First-principles data

Cu₂ZnPbSe₄ (I-42m) was studied in LDA, where its calculated band gap equals 0.00 eV.

YSb₂ (P4/nmm) was studied in HSE06, where its formation energy equals -0.79 eV per atom.

HfCdMg₂ (P4/mmm) was studied in PET-MAD-S 1.6 (machine-learned potential), where its elastic constant C44 equals 51.65 GPa and its Poisson's ratio (Hill average) equals 0.324.

DyCoAl₂ (Cmcm) was studied in MACE-MPA-0 (machine-learned potential), where its formation energy equals -0.55 eV per atom.

Within PET-OMat-S (machine-learned potential), Co₂CuAl₃ (P4/mmm) ((100)-plane biaxial strain: +0.75%) is found to have an energy relative to the unstrained cell of 0.924 meV/atom and a mean in-plane stress, positive in tension of 1.637 GPa.

Within HSE12, AgSbTe₂ (Cmmm) (remark: doubtful: it includes the strain energy of another functional's geometry) is found to have an energy relative to the Amm2 structure of -40.75 meV/atom.

Ba₄PbSeI₂ (P2/m) was studied in r2SCAN, where its volume equals 44.5 Å³ per atom.

YZnSn (P6₃/mmc) (+1% biaxial strain parallel to (0001), zero out-of-plane strain) was studied in MACE-MPA-0 (machine-learned potential), where its energy relative to the unstrained cell equals 2.070 meV/atom and its mean in-plane stress, positive in tension equals 1.390 GPa.

MnFeCo₃PtNi₂ (P2/m) (+3.6% biaxial strain parallel to (001), zero out-of-plane strain) was studied in HSE12, where its density of states within about 0.2 eV of the Fermi level equals 0.209 states/eV per atom, its spin polarisation near the Fermi level equals -26.87 % and its largest spin moment on one atom equals 4.089 μB.

C₁₈H₁₀Cl₂O₂S₂ (P-1) (-3.6% strain along [100], no Poisson relaxation) was studied in LDA (remark: doubtful), where its mean electron effective mass equals 6.97 electron masses.

Within PBEsol, InPbIO₆ (P312) is found to have a bulk modulus of 92 GPa.

Within PBEsol, InSiGe2C3N (Pm) is found to have a calculated band gap of 1.83 eV.

Within r2SCAN, ordered Cd₀.₈Zn₀.₂Se (I-4) is found to have a mean electron effective mass of 0.10 electron masses.

Li₁₀Zn₄O₉ (P4₂/nmc) ((001)-plane biaxial strain: +1.5%) was studied in SG4, where its hole mass (harmonic mean over directions) equals 1.607 m_e.

Ta₇Ni (Im-3m) was studied in HSE06, where its volume equals 17.1 Å³ per atom.

InGa₆Sb₇ (R3) was studied in HSE06, where its calculated smallest direct gap equals 0.631 eV and its hole mass (harmonic mean over directions) equals 0.074 m_e.

Within r2SCAN+rVV10, CaIn2O4 (R-3m) (on the lattice of SrIn2O4) is found to have a mean distance to the nearest neighbour of 2.132 Å and a mean distance from the Ca site to its 6 nearest neighbours of 2.464 Å.

Zr₃CrAl₂C₂ (P3m1) was studied in vdW-DF, where its density of states within about 0.2 eV of the Fermi level equals 0.449 states/eV per atom, its spin polarisation near the Fermi level equals 23.09 % and its largest spin moment on one atom equals 1.716 μB.

Ca₄AgTiN₂ (Amm2) was studied in MACE-MPA-0 (machine-learned potential) (remark: without LO-TO splitting), where its highest zone-center phonon frequency equals 420 cm⁻¹.

Within SevenNet-l3i5+D3(BJ) (machine-learned potential), Zn₃Be₂S₄Se (I-4m2) is found to have an elastic constant C44 of 49.57 GPa, a Poisson's ratio (Hill average) of 0.307, a longitudinal speed of sound in a polycrystal of 5.740 km/s, a transverse speed of sound in a polycrystal of 3.027 km/s and an elastic Debye temperature of 386.1 K.

Within optB86b-vdW, Rh7Co (Fm-3m) (remark: not the ground state) is found to have a volume of 13.5 Å³ per atom.

Within optB88-vdW, C4Cl6Ge2O4Ru (P21/c) (at 1 GPa) is found to have a volume of 20.1 Å³ per atom. In experiments on C4Cl6Ge2O4Ru (P21/c) at ambient pressure, the volume is 22.58 Å³/atom (diffraction).

Within PBEsol, Co₆NiTa₂Sn₂ (P3m1) is found to have a formation energy of -0.02 eV per atom.

Mn₄P₂O₉ (Pnma) was studied in vdW-DF, where its net magnetic moment equals 1.33 μB per atom.

Cs₂PdMgBr₆ (I4/mmm) was studied in r2SCAN, where its onset of strong absorption (10 per μm) equals 2.092 eV, its reflectance at 589 nm equals 20.11 %, its refractive index at 589 nm equals 2.510, its extinction coefficient at 589 nm equals 0.497, its refractive index at 193 nm equals 2.139 and its extinction coefficient at 193 nm equals 0.385.

Within r2SCAN+D3(BJ), PtSSe (P3m1) (+0.5% uniaxial strain along [11-20]) is found to have a lattice constant a of 3.637 Å, a lattice constant c of 20.68 Å, a density of 8.557 g/cm³, a mean distance to the nearest neighbour of 2.444 Å, a shortest distance from S to its first shell of neighbours of 2.406 Å and a longest distance from S to its first shell of neighbours of 2.421 Å.

KAg₂BiCl₆ (R-3) was studied in HSE06+BSE, where its binding energy of the lowest direct exciton equals 0.938 eV, its energy of the lowest bright exciton equals 3.445 eV and its refractive index at 589 nm with excitons equals 2.021.

In₂O₃ (C2/m) was studied in PBEsol, where its calculated smallest direct gap equals 0.656 eV. As measured, In2O3 (bixbyite, Ia-3) has a band gap of 2.9 eV (direct).

CuSnGeO₅ (C2/c) was studied in HSE06, where its largest spin moment on one atom equals 0.736 μB.

C₂₂H₃₂O₄ (P-1) was studied in SCAN+rVV10 (remark: doubtful: it includes the strain energy of another functional's geometry), where its formation energy equals -0.20 eV per atom.

Li₃AgLu₄Se₈ (P-3m1) was studied in PBEsol, where its median energy of the optical transitions equals 4.558 eV and its hole mass (harmonic mean over directions) equals 0.308 m_e.

Ta₂Nb₂VC₅ (R3m) ((0001)-plane biaxial strain: +0.75%) was studied in r2SCAN, where its volume equals 10.9 Å³ per atom.